tetragonal cesium lithium cobalt fluoride (CsLiCoF4) (space group P4/mmm); rVV10 (remark: not the ground state); net magnetic moment μ 0.4 μB per atom
orthorhombic Ti-Rh-Cu-Al compound TiRh2CuAl8 (space group Cmmm); PW91 (remark: doubtful: it includes the strain energy of another functional's geometry); enthalpy of formation -0.4 eV/atom
rhombohedral Ge2Pb3Te5 (space group R-3m), -2% biaxial strain in the (10-10) plane; PBEsol; cell volume per atom 29 Å^3/atom
hexagonal SSeTi (space group P6_3mc); vdW-DF-cx (remark: doubtful); DOS near E_F (about ±0.2 eV) 0.239 states/eV per atom
PtNi3GeSi3 (space group Pm), +3% uniaxial strain along [001]; r²SCAN; calculated band-gap energy 0.0 eV
monoclinic hafnium zirconium titanium oxide (HfZr2TiO8) (space group Pm), +3.6% uniaxial strain along [100], other dimensions held; PBE; directionally averaged hole effective mass (harmonic mean) 3.126 m₀; strain energy E_s 12.91 meV/atom; applied uniaxial stress (σ > 0 for tension) 5.666 GPa
hexagonal tantalum niobium phosphide (TaNbP2) (space group P-6m2); PBE; minimum optical phonon frequency ω_min at the Γ point (imaginary modes negative) 130.3 cm⁻¹
monoclinic scandium indium nitride (Sc3InN4) (space group C2/m), -1.5% biaxial strain in the (001) plane; PBE; cell parameter a 10.50 Å; b-axis lattice constant 3.185 Å; c-axis lattice parameter 5.631 Å; density 5.461 g/cm3; average distance from each atom to its closest neighbor 2.224 Å; shortest N–neighbor distance in the first coordination shell 2.203 Å
tetragonal yttrium scandium nitride (YScN2) (space group P4/mmm); r²SCAN; Debye temperature from elastic wave velocities 735.5 K
WP (space group P-6m2), on the lattice of NbP; PW91; calculated band-gap energy 0.0 eV; vs expt.: unstrained WP (B31, Pnma): band gap = 0 eV (a metal, no gap)
tetragonal Mg-Al compound Mg2Al5 (space group I4/mmm), +2.4% uniaxial strain along [110]; PBEsol; cell parameter a 2.950 Å; c-axis lattice parameter 28.85 Å; density 2.429 g/cm3; average distance from each atom to its closest neighbor 2.876 Å; shortest Mg–neighbor distance in the first coordination shell 2.950 Å; maximum first-shell bond length around magnesium 3.036 Å
monoclinic GeO8Si3 (space group C2/m), +0.75% biaxial strain in the (010) plane; PBE; maximum first-shell bond length around germanium 1.945 Å
cubic Ti (titanium) (space group Im-3m); revPBE (remark: doubtful: the cell is unstable against strain in DFT); single-crystal elastic constant C11 85.20 GPa; single-crystal elastic constant C12 112.6 GPa; single-crystal elastic constant C44 40.85 GPa
hexagonal Ni-Ag compound NiAg (space group P-6m2); EAM (force field); minimum optical phonon frequency ω_min at the Γ point (imaginary modes negative) 94.99 cm⁻¹
cubic lanthanum(III) oxide (space group Ia-3); PBEsol; cell volume per atom 18 Å^3/atom; vs expt.: volume = 18.62 Å³/atom (diffraction)
rhombohedral CeO (cerium monoxide) (space group R3m), at 3 GPa; PBEsol (remark: not the ground state); (V − V_0)/V_0 -2.932 %